Computed values

## CaCu4In (F-43m)
r²SCAN results
formation energy: -0.18 eV per atom

## Br3CaIn (Cmcm, #63)
vdW-DF-cx results
formation energy: -1.52 eV per atom

## Br3Cl3Sn2 (R3, #146)
HSE results
calculated least direct gap: 2.49 eV

## Br6CsRb (I422, #97)
HSE results
calculated band gap: 3.11 eV

## CuGePZr (P4/nmm, #129), wavelength: 633, thickness: 10
r²SCAN results
least plasma energy over polarisations: 1.85 eV
reflectance at 633 nm: 50 %
plasmonic quality −ε1/ε2 at 633 nm: 0.00
lightness L*: 75
redness a*: -1
yellowness b*: 2

## Tl2CuNbTe4 (C2)
r2SCAN+rVV10 results
density: 6.97 g/cm³
energy above competing phases: 55 meV/atom
cohesive energy: 3.53 eV/atom

## AsORuY (P4/nmm, #129), wavelength: 633, thickness: 10
r²SCAN results
chroma C*: 8
share of sunlight that a flat surface absorbs: 60 %
share of daylight that a film 10 nm thick passes: 25 %
width of the hyperbolic range of photon energy: 0.35 eV

## tetragonal O4SrW
HSE results
volume: 14.8 Å³ per atom

## GePPd2Sr2 (P-6m2, #187)
r2SCAN+rVV10 results
net magnetic moment: 0.00 μB per atom

## AgCa2 (Pnma, #62)
r2SCAN+rVV10 results
volume: 32.6 Å³ per atom

## AsRhSb (P21/c, #14)
r2SCAN+rVV10 results
net magnetic moment: 0.00 μB per atom

## BCaLaO4 (Pmm2, #25)
HSE06, on the structure from r2SCAN results
electronic permittivity in HSE06: 3.17

## LiMg2Zn3 (P63/mmc, #194)
r²SCAN results
density: 4.29 g/cm³
energy above competing phases: 13 meV/atom
cohesive energy: 1.73 eV/atom
states at Fermi level: 0.31 per eV per atom
measured: LiMg2Zn3 (MgNi2-type superstructure, P63/mmc): density = 4.03 g/cm³

## V2O5 (Cmcm)
r²SCAN results
remark: without LO-TO splitting
highest zone-center phonon frequency: 1019 cm⁻¹
measured: V2O5 (layered V2O5 (PDF 41-1426), Pmmn): highest zone-centre phonon = 996 cm⁻¹ (powder, operando Raman spectroscopy)

## Na2Sn2S3 (C2/m)
a calculation of effective masses (r2SCAN on HSE06+D3's structure, without spin-orbit coupling) results
distance from the holes' edge to the other spin's: 0.00 eV

## GeIrLi2 (F-43m, #216)
anisotropic Eliashberg theory in PBEsol results
superconducting temperature by anisotropic Eliashberg theory: 0.4 K